Within r2SCAN, Na7LuSeS (P3m1) is found to have an atomic volume of 33.2 Å³ per atom. Within r2SCAN+rVV10, Cs2PbTe4 (Pnma) is found to have an atomic volume of 42.1 Å³ per atom. Within r2SCAN, Ti3P2Se (P6_3/mmc) is found to have an atomic volume of 16.4 Å³ per atom. Within r2SCAN, LiAlSiTe4 (Pm) is found to have an atomic volume of 31.4 Å³ per atom. Ca2Au2Pb (P4/mbm) was studied in r2SCAN, where its atomic volume equals 24.9 Å³ per atom. In the lab, it shows a volume of 24.72 Å³/atom (293 K, diffraction). Within r2SCANh, delafossite CuTaN2 (R-3m) is found to have an atomic volume of 12.3 Å³ per atom. Experimentally, it has a volume of 12.38 Å³/atom (293 K, diffraction). Hf3BSe2 (P63/mmc) was studied in r2SCAN+rVV10, where its atomic volume equals 17.5 Å³ per atom. Within r2SCAN, MgHgSb2 (P2_1/c) is found to have an atomic volume of 29.0 Å³ per atom. K2(NO3)(N3) (Pmc2_1) was studied in r2SCAN+rVV10, where its atomic volume equals 14.8 Å³ per atom. Within HSE06, PbTiO3 (P4_122) is found to have an atomic volume of 12.4 Å³ per atom. As measured, PbTiO3 (P4mm) has a volume of 12.63 Å³/atom (diffraction). Within r2SCAN, CaHgSi (F-43m) is found to have an atomic volume of 24.4 Å³ per atom. MgZn4O5 (I-4) was studied in r2SCAN, where its atomic volume equals 11.8 Å³ per atom. Within r2SCAN+rVV10, MgCdZnAs2 (I4_1/acd) is found to have an atomic volume of 23.0 Å³ per atom. Within PBEsol, Lu2Ir5InB2 (P4/mbm) is found to have an atomic volume of 14.4 Å³ per atom. Within r2SCAN, In8Pb2Sn (P-3m1) is found to have an atomic volume of 27.4 Å³ per atom. Within r2SCAN, Lu3Ga2Al3O12 (Ia-3d) is found to have an atomic volume of 10.9 Å³ per atom. Within r2SCAN+U, langbeinite-type Cs2Ni2Mo3O12 is found to have an atomic volume of 16.5 Å³ per atom. Within r2SCAN, InVO4 (I4_1/amd) is found to have an atomic volume of 12.2 Å³ per atom. Experiment gives InVO4 (Cmcm) a volume of 13.53 Å³/atom (diffraction). Li2CN2 (I4/mmm) was studied in r2SCAN, where its atomic volume equals 11.6 Å³ per atom. Measurements on it find a volume of 11.78 Å³/atom (diffraction). Ir2Si3Te3 (R-3) was studied in r2SCAN+rVV10, where its atomic volume equals 21.5 Å³ per atom. Within r2SCAN, Ca2AgAuO4 (Cmce) is found to have an atomic volume of 13.7 Å³ per atom. TaON (Pca2_1) was studied in r2SCAN, where its atomic volume equals 11.6 Å³ per atom. Measurements on TaON (P21/c) find a volume of 10.76 Å³/atom (diffraction). Sc6Fe17Ga6Sb (Fm-3m) was studied in r2SCAN, where its atomic volume equals 14.9 Å³ per atom. Within r2SCAN+rVV10, TlBa2PbO6 (Pmna) is found to have an atomic volume of 15.6 Å³ per atom. Tl3HgO4 (Pm-3m) was studied in r2SCAN, where its atomic volume equals 15.7 Å³ per atom. Within HSE06+D3, SrSnP2 (I-42d) is found to have an atomic volume of 25.9 Å³ per atom. LiCa3C20 (Pmmm) was studied in r2SCAN, where its atomic volume equals 10.1 Å³ per atom. Within r2SCAN+rVV10, RbTlIn2Se4 (I422) is found to have an atomic volume of 28.7 Å³ per atom. Y2O2S (P6_3/mmc) was studied in r2SCAN, where its atomic volume equals 16.5 Å³ per atom. Within r2SCAN, PrTiN2 (Pmmn) is found to have an atomic volume of 13.7 Å³ per atom. Within optB86b-vdW, MgS2O6Cl2 (P-3) is found to have an atomic volume of 18.6 Å³ per atom. Within r2SCAN, Li2Si2O5 (Ccc2) is found to have an atomic volume of 11.3 Å³ per atom. Experiment gives it a volume of 11.23 Å³/atom (293 K, diffraction).